Simulation summary

formula; symmetry; system; lab value; theory; remark; result
Al10Co3PtRh; Pm, No. 6; -; -; MACE-MPA-0 (machine-learned potential); -; formation energy per atom -0.53 eV per atom
ordered Ga0.5Al0.5Sb; P-4m2, No. 115; +3% uniaxial strain along [110]; -; WC; without LO-TO splitting; highest-frequency Γ mode without LO–TO splitting 319 cm-1
HfMo5N6; C2/m, No. 12; -; -; rVV10; -; average DOS within approximately ±0.4 eV of the Fermi level 0.374 states/eV per atom
Cl2Cu; -; nanosheet, +0.5% biaxial strain in its plane; -; HSEsol; -; total magnetic moment per atom 0.33 μB per atom
AlMoPt2; Pmm2, No. 25; -; -; DFT-r2SCAN; -; V/N 14.9 Å³/atom
La2NiO6V; P2_1/c, No. 14; -; -; PBE+U; -; largest on-site spin moment 1.770 μB
SeTeW; -; nanosheet; -; DFT-PBE; -; average in-plane Young's modulus of the sheet 99.68 N/m
MnPd; P4/mmm, No. 123; -; -; LAK; -; total magnetic moment per atom 0.00 μB per atom
AgCoF6Mn; P321, No. 150; -; -; PBE+U; -; formation energy per atom -2.23 eV per atom
FeO4Sb; F222, No. 22; +2.4% biaxial strain in the (100) plane, other dimensions held; -; PBE+U; -; largest on-site spin moment 4.227 μB
InBSb2; P3m1; -; -; PET-OMAD-S (machine-learned potential); -; formation energy per atom 0.42 eV per atom
BeP2SSc2; P-6m2, No. 187; -; -; DFT-PBEsol; -; computed VBM–CBM gap 0.35 eV
ordered InP0.5Sb0.5; P3m1, No. 156; +1.5% uniaxial strain along [0001]; -; SevenNet-l3i5 (machine-learned potential); -; min. optical phonon freq. at Γ (imag. as negative) 48.16 cm-1
AlC2ScZn; P-4m2, No. 115; at 4 GPa; -; MACE-MPA-0 (machine-learned potential); -; min. optical phonon freq. at Γ (imag. as negative) 103.5 cm-1
Ni3Pt5Si8; Pm, No. 6; at 4.5 GPa; -; WC; -; average DOS within approximately ±0.4 eV of the Fermi level 0.278 states/eV per atom
Pt2CuAl5; Pm; on the lattice of Ni2CuAl5; -; DFT-PBEsol; -; "mean nearest-neighbor separation 2.521 Å; average distance from the Pt site to its 13 nearest neighbors 2.721 Å"
NaLiTe2; P63/mmc; +0.75% biaxial strain in the (0001) plane; -; DFT-PBE; -; "strain energy Es 0.459 meV per atom; half-trace of the in-plane stress tensor (compression negative) 0.457 GPa"
RuIr3Ni2Si3; P3m1; -; -; PET-OMAD-S (machine-learned potential); -; V/N 14.0 Å³/atom
LaMgGa; P-6m2; -; -; DFT-PBEsol; -; formation energy per atom -0.37 eV per atom
WTiP2Cl2; P-6m2; -; -; rev-vdW-DF2; -; V/N 17.3 Å³/atom
orthorhombic RhSi; -; -; density = 8.071 g/cm³ (MnP type, X-ray density), a = 5.552, b = 3.064, c = 6.374 Å (single crystal, single-crystal X-ray diffraction, on the paper's own axes); DFT-PBE; -; "theoretical density 7.817 g cm⁻³; mean nearest-neighbor separation 2.428 Å; length of lattice vector a 5.583 Å; b lattice parameter 3.105 Å; c 6.420 Å; average distance from the Rh site to its 6 nearest neighbors 2.469 Å"
Ge3S2Se; I4/mmm, No. 139; -; -; TPSS; -; min. optical phonon freq. at Γ (imag. as negative) -111.9 cm-1
Ga2AlSb3; P3m1; +1% biaxial strain in the (10-10) plane; -; DFT-PBEsol; -; "c 21.56 Å; theoretical density 5.053 g cm⁻³; mean nearest-neighbor separation 2.653 Å; shortest Sb–X distance (X in the first shell) 2.649 Å; longest Sb–neighbour distance in the first coordination sphere 2.694 Å; (10-10) out-of-plane strain -0.581 %"
Al2Cu; C2/m; -; -; DFT-PBEsol; -; average DOS within approximately ±0.2 eV of the Fermi level 0.276 states/eV per atom
NiPdPt2Si4; Pm, No. 6; -; -; DFT-r2SCAN; doubtful: it includes the strain energy of another functional's geometry; formation energy per atom -0.60 eV per atom
FePd; R-3m, No. 166; -; -; DFT-PBE; -; "Drude plasma energy ħω_p along the c axis 5.489 eV; direction-averaged ρλ 7.837 10⁻¹⁶ Ω m²; ρλ perpendicular to the c-axis 6.680 10⁻¹⁶ Ω m²; product of resistivity and electron mean free path along the c direction 11.99 10⁻¹⁶ Ω m²"
C5NbTa2Ti2; R3m, No. 160; +0.5% biaxial strain in the (10-10) plane; -; DFT-PBE; -; (10-10) out-of-plane strain -0.270 %
AlBi2FeO6; R3, No. 146; -; -; DFT-HSE06; doubtful: the step to a band edge, which was taken from another method's bands, may not hold here; computed VBM–CBM gap 3.21 eV
FeSe3Th; Cmcm, No. 63; -; -; DFT-HSE06; -; computed Eg^dir 1.382 eV
ordered Sb2Se0.5Te2.5; C2/m, No. 12; -1.5% uniaxial strain along [100]; -; PW91; -; V/N 33.1 Å³/atom
CaCu5-type Co5La; -; -0.8% biaxial strain in the (11-20) plane; unstrained Co5La (P6/mmm): volume = 14.96 Å³/atom (diffraction); DFT-PBEsol; -; V/N 13.7 Å³/atom
L11 NiCu; R-3m; -; -; DFT (LDA); -; formation energy per atom 0.00 eV per atom